Calculated properties

With HSE06 hybrid DFT, we obtain for Sb$_2$Te$_3$ (space group R$\bar{3}$c) (-2% uniaxial strain along [1-100]) a calculated direct gap E$_g$,dir of 1.115 eV, an E$_{strained}$ − E$_{unstrained}$ of -33.40 meV atom⁻¹ and a tension-positive uniaxial stress of 0.408 GPa.
Calculations on In$_2$Al$_2$NAs$_3$ (space group P$\bar{4}$m2) with HSE06 hybrid DFT (remark: doubtful: it includes the strain energy of another functional's geometry) yield a formation energy per atom of -0.29 eV per atom.
Calculations on BaScSiF (space group P4/nmm) with PET-MAD-S 1.6 (machine-learned potential) yield a lowest zone-centre optic mode frequency (negative when imaginary) of 63.96 cm-1.
With DFT (PBEsol), we obtain for Mg2HgZn2S5 (space group I-4m2) (on the lattice of Mg2HgZn2Se5) an electron band mass of 0.16 m₀.
Calculations on C$_{10}$H$_8$Br$_2$I$_2$Sb$_2$Pt (space group P$\bar{1}$) with r2SCAN+D3(BJ) yield a formation energy per atom of 0.05 eV per atom.
Calculations on a sheet of Bi2O2ClBr (-2% biaxial strain in its plane) with DFT-LDA yield an E$_{strained}$ − E$_{unstrained}$ of 8.730 meV atom⁻¹ and a mean in-plane stress (σ$_{xx}$ + σ$_{yy}$)/2 (negative in compression) of -2.942 N/m.
With MEAM (force field), we obtain for CrCo$_8$ (space group I4/mmm) (remark: without LO-TO splitting) an ω$_{max}$(Γ) of 240 cm-1.
With MACE-MPA-0 (machine-learned potential), we obtain for PtIn$_7$ (space group Fm$\bar{3}$m) (remark: without LO-TO splitting) an ω$_{max}$(Γ) of 134 cm-1.
With r2SCAN meta-GGA, we obtain for La$_2$Sb (space group I4/mmm) a formation energy per atom of -1.08 eV per atom. In experiments on La2Sb (I4/mmm), the formation enthalpy is -293.8 kJ/mol, or -1.015 eV/atom (300 K, direct-reaction isoperibol calorimetry).
Calculations on Sr4NbSb3O14 (space group Cm) (+2% biaxial strain in the (001) plane) with r2SCAN-L yield a calculated band gap of 0.76 eV.
Calculations on Pd6NiBi (space group P4/mmm) with r2SCAN meta-GGA yield a calculated band gap of 0.00 eV.
With Stillinger-Weber (force field), we obtain for HgZn$_3$S$_3$Te (space group R3m) (+1.6% biaxial strain in the (0001) plane, other dimensions held) an E$_{strained}$ − E$_{unstrained}$ of 7.876 meV atom⁻¹ and a mean in-plane stress (negative in compression) of 3.283 GPa.